cubic Laves phase ScNi2, Hf substituting for Sc, on 1 of 8 sublattice sites
functional: r²SCAN
N(E) within ~0.4 eV of E_F: 0.742 states/eV per atom

Cu2O in Pn-3m, (111)-oriented surface, film 4.9 angstroms in thickness
functional: GGA-PBEsol
surface formation energy: 0.90 J m-2

NbVN2 in Pmma, neutral Nb-on-V antisite, 32-atom cell, from the pure elements
functional: SevenNet-0 (machine-learned potential)
ΔE_f: 0.04 eV

beta-AlGaO3 in C2/m, Zn substituting for Al, 25% Zn
functional: GGA-PBE
computed max. energy gap near E_F: 2.768 eV
computed energy gap between occupied and unoccupied states: 0.000 eV
expt.: AlGaO3 (alloy, R-3c): band gap = 6.45 eV (film, XPS energy-loss onset)

Cs3HBr2 in P-6m2, (11-20)-oriented surface, film 4.9 angstroms in thickness
functional: HSE06@PBE
EA: 1.03 eV

trigonal SbI3, nanosheet, thickness 1 layer
functional: r²SCAN
remark: doubtful: it includes the strain energy of another functional's geometry
ΔH_f: -0.55 eV atom⁻¹

SnSSe in P63mc
functional: r²SCAN+rVV10
computed band-gap energy: 0.81 eV
expt.: SnSSe (alloy, P-3m1): band gap = 1.59 eV (nanostructure, diffuse reflectance)

ordered Cd0.5Hg0.5S0.5Te0.5 in R3m, Ag substituting for Cd, on 1 of 7 sublattice sites
functional: HSE
highest spin moment of any atom: 0.227 μ_B

PtTe in R-3m
functional: GGA-PBEsol
a: 3.962 Å
c lattice constant: 19.85 Å
expt.: a = 3.963, c = 19.983 Å (ZrCl type, monoclinic structure described in idealised rhombohedral symmetry, hexagonal axes)

SnGe2SiO8 in C2/m, Ga substituting for Sn, 1 in 4
functional: SCAN
remark: doubtful: it includes the strain energy of another functional's geometry
ΔE_sub: 0.91 eV

PrFe2GaSb in I4mm
functional: SevenNet-l3i5 (machine-learned potential)
remark: doubtful: it relaxed to a cell whose proportions differ from the given one's by over 8%; without LO-TO splitting
highest optical phonon frequency at Γ: 242 cm-1

CrB-type NiB, (001)-oriented surface, film 8.9 angstroms in thickness
functional: GGA-PBEsol
work function φ: 5.30 eV

ZnCdP4 in F222
functional: GGA-PBEsol
cell volume per atom: 19.8 Å3/atom

ordered Ga0.25Al0.75As in P-3m1, (11-20)-oriented surface, film 5.6 angstroms in thickness
functional: r²SCAN
remark: doubtful: it includes the strain energy of another functional's geometry
surface formation energy: 0.55 J m-2

willemite-II Si3N4, neutral H interstitial, in the silicon-rich limit, using a cell of 28 atoms
functional: MACE-MPA-0+D3(BJ) (machine-learned potential)
ΔE_f: 0.22 eV

MgHgI4 in P21/m, neutral I-on-Hg antisite, 24-atom cell, from the pure elements
functional: PBE+D3(BJ)
ΔE_f: 1.31 eV

RuNi7Si4 in C2/m
functional: GGA-PBEsol
cell volume per atom: 11.0 Å3/atom

MoFeCuMg in P4mm, (110)-oriented surface, film 3.7 angstroms in thickness
functional: GGA-PBEsol
average nearest-neighbor distance: 2.480 Å
z_max − z_min of the slab's atomic positions: 2.351 Å
closest atom–atom distance: 2.363 Å

zinc-blende MnN
functional: r²SCAN+rVV10
N(E) within ~0.4 eV of E_F: 0.723 states/eV per atom

ordered Ge1.5Si1.5N4 in P-6, neutral vacant Ge site, pure-element reservoirs, 28-atom supercell
functional: PET-OMat-S (machine-learned potential)
ΔE_f: 8.84 eV

Tl6Al4Ga2S3Se9 in Cm
functional: MACE-MPA-0 (machine-learned potential)
remark: doubtful: it includes the strain energy of another functional's geometry
ΔH_f: -0.36 eV atom⁻¹

MgAl in R-3m
functional: r²SCAN
computed band-gap energy: 0.00 eV
expt.: MgAl (phase not stated): band gap = 0 eV (metallic, no gap)

Li4MgHg2Ge in R3m, (11-20) surface, 9.1 Å film
functional: r²SCAN+SOC
N(E) within ~0.2 eV of E_F: 0.230 states/eV per atom

Na3As-type Li3P, (11-20)-oriented surface, film 8.5 angstroms in thickness
functional: HSE06@PBE
computed band-gap energy: 1.58 eV